DFT results

According to DFT-r2SCAN, CoPdNi4 [C2/m] has a DOS near E_F (about ±0.2 eV) of 0.988 states/eV per atom, a spin polarisation near the Fermi level of -71.79 % and a highest spin moment of any atom of 2.043 μB.

As measured, unstrained Fe3Ge (Pm-3m) has an ordered moment of 2.2 μB (for Fe, magnetization and Mossbauer spectroscopy). At the DFT-r2SCAN level, Fe3Ge [Pm-3m] (+3% biaxial strain in the (001) plane) shows a DOS near E_F (about ±0.2 eV) of 0.405 states/eV per atom, a mean Fermi speed of 5.197 10⁵ m/s, a spin polarisation near the Fermi level of 0.91 %, a highest spin moment of any atom of 2.751 μB, an E(ε) − E(0) of 10.37 meV per atom and a mean in-plane normal stress in the tension-positive convention of 4.127 GPa.

At the MVS level, TiCo₂Si₂ [I4/mmm] shows a DOS near E_F (about ±0.2 eV) of 0.552 states/eV per atom.

At the HISS level, Co₃Ru₅ [Im-3m] shows a DOS near E_F (about ±0.2 eV) of 0.358 states/eV per atom, a spin polarisation near the Fermi level of -48.90 % and a highest spin moment of any atom of 2.285 μB.

According to vdW-DF, Ca3Cd4In2 [C2/m] (on the lattice of Ca3Ag4In2) has a DOS near E_F (about ±0.2 eV) of 0.410 states/eV per atom.

At the OFR2 level, CuAg₃Co₃Ir [P-4m2] shows a DOS near E_F (about ±0.2 eV) of 0.955 states/eV per atom, a spin polarisation near the Fermi level of -66.54 % and a highest spin moment of any atom of 1.929 μB.

At the DFT-PBEsol level, Ag₃Pt₄Ir [P3m1] (+1.5% biaxial strain in the (0001) plane, other dimensions held) shows a DOS near E_F (about ±0.2 eV) of 1.300 states/eV per atom, a spin polarisation near the Fermi level of 0.97 %, an E(ε) − E(0) of 10.52 meV per atom and a mean in-plane normal stress in the tension-positive convention of 6.906 GPa.

At the DFT (LDA) level, ScTe₂ [Immm] (+0.5% uniaxial strain along [010]) shows a DOS near E_F (about ±0.2 eV) of 0.345 states/eV per atom.

According to DFT-HSE06, Nb3Pt5 [P4/mmm] has a DOS near E_F (about ±0.2 eV) of 0.462 states/eV per atom.

At the rSCAN level, SnNiTh₂N₂As₂ [P-4m2] shows a DOS near E_F (about ±0.2 eV) of 0.152 states/eV per atom.

According to optB88-vdW, Ga₃Al₃AgSr [P4mm] (-1.5% biaxial strain in the (100) plane, other dimensions held) has a DOS near E_F (about ±0.2 eV) of 0.234 states/eV per atom.

According to DFT-r2SCAN, Nb₅Te₂ [I4/mmm] (+2% biaxial strain in the (001) plane) has a DOS near E_F (about ±0.2 eV) of 0.806 states/eV per atom.